Crystal	Space group	System	experiment	Method	Remark	Result
Fe7Co5Pt2	Cmmm, orthorhombic	-	-	EAM (force field)	doubtful: it relaxed to a cell whose proportions differ from the given one's by over 8%	bulk modulus 213 GPa
CaC2-type barium dioxide	-	(001) surface, film thickness 13.7 Å	-	r2SCAN+rVV10	-	ionization energy 4.6 eV
MgZnSiO4	C2/m	-	-	r²SCAN	-	volume 10 Å³ per atom
Fe2AlB2	Cmmm, orthorhombic	(100) surface, film thickness 5.8 Å	-	PBEsol	-	surface energy 3.3 J/m²
Cu3Au-type Pt3Zn	-	-	-	optB88-vdW	-	density of states within about 0.2 eV of the Fermi level 0.821 states/eV per atom; mean Fermi velocity 4.649 10⁵ m/s
HfNbW2C3	R3m, rhombohedral	(11-20) surface, film thickness 7.9 Å	-	PBE	-	density of states within about 0.2 eV of the Fermi level 0.527 states/eV per atom
α-germanium monoselenide	-	isolated sheet, 2 monolayers	GeSe (Pnma): electron affinity 4.27 eV (ionisation energy less the band gap)	LDA	-	electron affinity 3.8 eV
Sr3As4	Fdd2, orthorhombic	(010) surface, film thickness 4.4 Å	-	PBEsol	-	ionization energy 3.4 eV
Pd3PtSe4S4	P-1, triclinic	-	-	MACE-MPA-0 (machine-learned potential)	doubtful: it relaxed to a cell whose proportions differ from the given one's by over 8%	shear modulus (Hill average) 18.41 GPa; Young's modulus (Hill average) 45.38 GPa; highest zone-centre vibration of the computed cell 363.6 cm⁻¹; energy of mixing from PdSeS and PtSeS in the P21/c structure -3.022 meV/atom; Poisson's ratio (Hill average) 0.233; longitudinal speed of sound in a polycrystal 3.060 km/s
1T-SnSe2	P-3m1	sheet, 1 layer	-	PBEsol+D3	-	ionization energy 6.1 eV
tin monocarbide (SnC)	P63mc, hexagonal	neutral V_C defect (site 2 of 2), supercell of 32 atoms	-	PBEsol	-	mean outward shift of the defect site's first shell of neighbours -0.064 Å; largest shift of a host atom 0.117 Å
Ge3SiC	R3m, rhombohedral	-	-	HSE06	doubtful: the step to a band edge, which was taken from another method's bands, may not hold here	calculated gap between filled and empty levels 0.000 eV
TiAu4	I4/m, tetragonal	(110) surface, film thickness 13.7 Å	-	PBEsol	-	calculated band gap 0.0 eV
2H-LaBr2	P63/mmc	Ti substituting for La, 1 in 8	-	optB88-vdW	-	density of states within about 0.4 eV of the Fermi level 0.673 states/eV per atom; spin polarisation near the Fermi level -11.58 %; net spin moment of the cell 2.583 μB; largest spin moment on one atom 1.759 μB
ilmenite zinc tin trioxide	-	(0001) surface, film thickness 9.5 Å	-	SevenNet-0 (machine-learned potential)	-	surface energy 0.3 J/m²
Ag3CuI4	P-43m, cubic	neutral V_Cu defect, supercell of 32 atoms	-	PBE	-	mean outward shift of the defect site's first shell of neighbours 0.065 Å; largest shift of a host atom 0.065 Å
SnSi5C6	P31m, trigonal	-	-	PBE+D3(BJ)	doubtful: it includes the strain energy of another functional's geometry	formation energy -0.1 eV per atom
hcp copper	-	neutral V_Cu defect, 36-atom simulation cell, with respect to the elemental phases	Cu (fcc, Fm-3m): vacancy formation energy 1.27 eV (quenching)	PET-OMat-S (machine-learned potential)	-	formation energy 1.1 eV
Ga2TeSe	-	neutral Te-on-Ga antisite (next to 1 Ga and 3 Te) in a sheet, 36-atom cell	-	PBEsol	doubtful	work function 4.7 eV
indium monobismuthide (InBi)	P63/mmc, hexagonal	(11-20) surface, film thickness 6.5 Å	-	PBE	-	mean distance to the nearest neighbour 3.001 Å; distance between the film's outermost nuclei 4.942 Å; shortest distance between two atoms 2.957 Å
ilmenite-type zinc metatitanate	-	-	-	r²SCAN	-	volume 10 Å³ per atom
lithium hydride (LiH)	Fm-3m, cubic	(110) surface, film thickness 11.4 Å	-	PBE	-	distance between the film's outermost nuclei 9.842 Å; shortest distance between two atoms 1.877 Å
bismuthinite (bismuth trisulfide)	Pnma, orthorhombic	-	-	r2SCAN+D3(BJ)	-	hole mass (harmonic mean over directions) 1.415 m_e
aluminium monoselenide (AlSe)	C2/m, monoclinic	-	-	HSEsol	-	calculated band gap 1.9 eV
ferroelectric LiNbO3	R3c	Ta substituting for Nb, 1 in 8	undoped LiNbO3 (R3c): optical gap 3.78 eV (single crystal, indirect, non-reduced crystal, optical absorption)	LDA	-	calculated widest gap near the Fermi level 3.475 eV; calculated gap between filled and empty levels 3.475 eV
elemental selenium (Se)	P3121, trigonal	P_Se defect, site fraction 1/27	-	PBE+D3(BJ)	-	substitution energy 0.5 eV
HfZrSe2Te2	Cm, monoclinic	isolated sheet, layer number N = 1	-	PBE+D3(BJ)	-	calculated band gap 0.0 eV
magnesium metavanadate (MgV2O6)	C2/m, monoclinic	(110) surface, film thickness 9.8 Å	-	LDA+U	-	ionization energy 7.5 eV
LiAg2Ge	Fm-3m	(110) surface, 6.8 Å film	-	LDA	-	work function 4.5 eV
TaV2NbO10	Amm2	-	-	SCAN	doubtful	electron effective mass 1.25 electron masses
Pb4C3Ge	P3m1, trigonal	(11-20) surface, film thickness 9.8 Å	-	PW91	doubtful: the gap is so narrow that the bands may be crossed or inverted	calculated band gap 0.1 eV
SrAu2O4	I41/a, tetragonal	neutral Au_i defect, supercell of 28 atoms	-	r²SCAN	-	largest shift of a host atom 0.754 Å